DFT results

Crystal  Symmetry  System  experiment  Method  Remark  Result
ordered MoS0.5SeTe0.5  Cm  atomically thin sheet, 2 layers thick  -  DFT-PBEsol  doubtful  ionization energy 5.34 eV
Mg5Au6Ga  Immm  (0 0 1) face, 20.8 Å thick film  -  DFT-PBEsol  -  surface energy 0.98 J/m²
ferroelectric LiTaO3  R3c  Re substituting for Li, 1 in 8  -  SevenNet-l3i5+D3(BJ) (machine-learned potential)  -  substitution energy 6.46 eV
CdI2  R-3m  -  volume = 35.47 Å³/atom (diffraction)  PET-OMat-S+D3(BJ) (machine-learned potential)  -  volume 35.7 Å³ per atom